## ordered SnS₁.₂₅Se₀.₇₅ in Pm
GGA-PBE results
harmonic mean of the directional hole effective masses: 0.598 m_e

## ordered MgGe₀.₅Si₀.₅N₂ in Pc
GGA-PBEsol results
calculated density: 3.806 g/cc
average nearest-neighbor distance ⟨dNN⟩: 1.843 angstrom
unit-cell parameter a: 5.086 angstrom
cell length b: 5.387 angstrom
lattice constant c: 8.275 angstrom
cell angle beta (conventional cell): 127.8 °

## SiO₂ in Ima2, -1% equibiaxial strain in (001)
WC results
strain energy per atom: 1.356 meV per atom
avg. in-plane stress (+ = tension): -1.200 GPa

## ordered PbHf₀.₅Zr₀.₅O₃ in P4/mmm
LDA results
remark: doubtful
harmonic mean of the directional hole effective masses: 0.446 m_e

## HoAgS₂ in I4₁/amd
MACE-MPA-0 (machine-learned potential) results
E_f: -1.3 eV per atom

## TiMoN₂ in P3̄m1
r²SCAN results
remark: without LO-TO splitting
maximum zone-center phonon frequency (no LO-TO splitting): 593 cm⁻¹

## Mg₇V in I4/mmm, +1.2% equibiaxial strain in (110)
GGA-PBE results
density of electronic states g(E) within roughly 0.4 eV on either side of the Fermi level: 0.534 states/eV per atom
maximum spin magnetic moment on a single atom: 2.511 Bohr magnetons
strain energy per atom: 0.793 meV per atom
avg. in-plane stress (+ = tension): 0.497 GPa

## ordered Ga₀.₅In₀.₅N in Pm
PET-OMat-S (machine-learned potential) results
volume: 12 Å³/atom

## InTe in P6̄m2
PBE+D3(BJ) results
volume: 35 Å³/atom
experiment: InTe (Fm-3m): volume = 29.22 Å³/atom (diffraction)

## B4 MgO, +3% equibiaxial strain in (112̄0)
GGA-PBEsol results
remark: without LO-TO splitting
maximum zone-center phonon frequency (no LO-TO splitting): 514 cm⁻¹
experiment: unstrained MgO (rocksalt, Fm-3m): highest zone-centre phonon = 396.5 cm⁻¹ (single crystal, 295 K, infrared reflectance)

## ordered GaTe₀.₅Se₀.₅ in P3m1
LDA results
incompressibility: 31 GPa

## Mo₂GaC MAX phase
r²SCAN results
volume: 13 Å³/atom